First-principles data

PET-OMat-S (machine-learned potential) run on ordered Mg₀.₅Zn₀.₅O (Pm), -0.5% (001) biaxial strain finished: energy relative to the unstrained cell = 0.533 meV/atom, mean in-plane stress, positive in tension = -1.719 GPa
PBE+U run on GdFeAl (Amm2) finished: net moment = 2.19 μB per atom [expt.: GdFeAl (alloy, P63/mmc): saturation moment per atom 1.933 μB (5 K, magnetization isotherm)]
LAK run on PbSb2Te4 (R-3m) finished: computed band gap = 0.54 eV
PBEsol run on rock salt zirconium(III) nitride, pressurized to 5 GPa finished: computed band gap = 0.00 eV [expt.: ZrN (NaCl type, Fm-3m) at ambient pressure: band gap 0 eV (a metal, no gap)]
HSE06@PBE run on SnPbSSe, ultrathin sheet finished: computed band gap = 1.66 eV
LAK run on Pb₃Ru₂O₇ (I4/mmm) finished: density of states within about 0.4 eV of the Fermi level = 0.259 states/eV per atom, spin polarisation near the Fermi level = -69.20 %
LDA run on ordered Ga₀.₅Al₀.₅N (R3m), +3% biaxial strain parallel to (0001), zero out-of-plane strain finished: hole mass (harmonic mean over directions) = 0.466 m_e, energy relative to the unstrained cell = 29.16 meV/atom, mean in-plane stress, positive in tension = 13.61 GPa
PBEsol run on ordered In₀.₅Ga₀.₅P₀.₅Sb₀.₅ (Pmm2), +0.8% (010) biaxial strain (remark: without LO-TO splitting) finished: top optical phonon = 296 cm⁻¹
vdW-DF2 run on rock salt tin monophosphide (Fm-3m), -3% axial strain in the [001] direction (remark: without LO-TO splitting) finished: top optical phonon = 121 cm⁻¹
PBE run on Ge₂SiN₄ (R3m), +0.75% (0001) biaxial strain finished: hole mass (harmonic mean over directions) = 0.705 m_e, energy relative to the unstrained cell = 2.004 meV/atom, mean in-plane stress, positive in tension = 4.564 GPa
PBEsol run on hexagonal zinc telluride (P6₃mc), pressurized to 4 GPa finished: volume = 26.1 Å³ per atom [expt.: ZnTe (P63mc) at ambient pressure: volume 27.59 Å³/atom (diffraction)]
PBE run on InGaAl2O6 (Cm), -0.5% biaxial strain in the (001) plane finished: mean electron mass = 0.28 electron masses
CHGNet 0.3.0 (machine-learned potential) run on PtAuNiAl (Pmmm), pressurized to 9 GPa finished: volume = 13.9 Å³ per atom
PET-MAD-S 1.6 (machine-learned potential) run on Ba₃Si₆N₂O₁₂ (P-3), +1% axial strain in the [1-100] direction finished: volume = 13.8 Å³ per atom
MACE-MPA-0 (machine-learned potential) run on CoFePt₂Ni₄ (Pmmm), +0.8% (001) biaxial strain finished: volume = 12.5 Å³ per atom
PW91 run on SrTl (Pm-3m), +2.4% (001) biaxial strain (remark: without LO-TO splitting) finished: top optical phonon = 82 cm⁻¹
LDA run on epsilon-iron monosilicide (P2₁3) finished: volume = 10.5 Å³ per atom
HSE06@PBE run on MoRe2Se4 (P1) finished: computed smallest direct gap = 1.835 eV
GFN1-xTB (tight binding) run on ordered Ga₀.₅Al₀.₅P (P-4m2), +1% (001) biaxial strain finished: volume = 22.2 Å³ per atom
PW91 run on MgCdZn4O6 (P3m1) (remark: doubtful: it includes the strain energy of another functional's geometry) finished: energy of formation = -1.58 eV per atom
PBEsol run on tetranickel nitride (P-43m) finished: energy of formation = 0.15 eV per atom
LAK run on Mo₂NbN₃ (P-6), same cell size and shape as Ta₂NbN₃ finished: density of states within about 0.2 eV of the Fermi level = 0.820 states/eV per atom
PBE run on Fe₅ZnO₈ (F-43m), +1.2% axial strain in the [110] direction finished: density = 5.159 g/cm³, mean distance to the nearest neighbour = 1.964 Å, shortest distance from Zn to its first shell of neighbours = 1.969 Å, longest distance from Zn to its first shell of neighbours = 1.972 Å, mean transverse strain = -0.405 %
CHGNet 0.3.0 (machine-learned potential) run on β-disodium disulfide, -1% axial strain in the [0001] direction finished: volume = 23.0 Å³ per atom [expt.: unstrained NaS (R-3m): volume 26.23 Å³/atom (diffraction)]
rSCAN run on TiSi₂C₂Sn (P3m1), pressurized to 8 GPa (remark: doubtful) finished: spin polarisation near the Fermi level = 56.44 %
rVV10 run on Mn₂AsBr (P3m1) finished: volume = 23.5 Å³ per atom
HSE06@PBE run on Ga5P4As (Imm2) finished: computed smallest direct gap = 2.075 eV [expt.: GaP0.8As0.2 (alloy, F-43m): smallest direct gap 2.44 eV (polycrystal, 1e+17 carriers per cm³, 300 K, electroreflectance)]
rSCAN run on ordered Cd₀.₅Zn₀.₅ (P-6m2) finished: density of states within about 0.2 eV of the Fermi level = 0.245 states/eV per atom, mean Fermi velocity = 13.15 10⁵ m/s
PBE+D3(BJ) run on Hf₃S₄Se₂ (P-3m1), P-3m1 atomic arrangement with 33% mixed pairs finished: energy of formation = -1.58 eV per atom
PET-OMat-S (machine-learned potential) run on ordered In₀.₅Ga₀.₅P₀.₇₅Sb₀.₂₅ (Amm2), applied [001]–[010] shear of +4.5% finished: energy relative to the unstrained cell = 6.511 meV/atom, shear stress = 1.812 GPa
r2SCAN run on MoVP₂I₂ (P-6m2), pressurized to 1 GPa finished: computed band gap = 0.00 eV
PET-MAD-S 1.6+D3(BJ) (machine-learned potential) run on K4HgAs2 (R-3m) (remark: without LO-TO splitting) finished: top optical phonon = 236 cm⁻¹